Computed values

compound	space group	case	observed	method	remark	result
InSbTe3	#11	-	-	MACE-MPA-0 (machine-learned potential)	-	E_form -0.21 eV atom⁻¹
R-Nb2O5	-	+2% [010] uniaxial strain	-	DFT-r2SCAN	doubtful: two programs disagree under PBEsol	d_max from Nb to its first coordination shell 2.205 angstrom
NbW4Ta2	#166	-	-	DFT-HSE06	-	volume 16.6 Å³ per atom
InScLaN3	#10	-	-	HISS	-	calculated VBM–CBM gap 1.78 eV
GaIn3Se4	#160	-	-	HSE06+D3(BJ)	-	bulk modulus K 34 GPa
Ag4CuAl5	P-6m2	-	-	MS-PBEl	-	volume 15.9 Å³ per atom
Ag3NaSiSe4	#215	-	-	DFT-PBEsol	without LO-TO splitting	maximum zone-center phonon frequency (no LO-TO splitting) 365 cm-1
MgSiN2	#122	with the lattice vectors of CdSiN2	unstrained MgSiN2 (wurtzite-type superstructure, orthorhombic, Pna21): band gap 5.6 eV (powder, X-ray absorption and emission spectroscopy)	DFT-r2SCAN	-	calculated VBM–CBM gap 3.90 eV